DFT results

compound, space group, functional, result, measured
RuNi3, Pm-3m, LDA, mean atomic volume 10.8 Å³/atom, -
praseodymium oxysulfide (Pr₂O₂S), P-3m1, PBEsol, lattice constant a 3.884 Å; unit-cell parameter c 6.680 Å; volumetric mass density 6.582 g/cc; average nearest-neighbor distance ⟨dNN⟩ 2.441 Å, "a = 3.973 Å (powder XRD), density 6.21 g/cm³ (293 K)"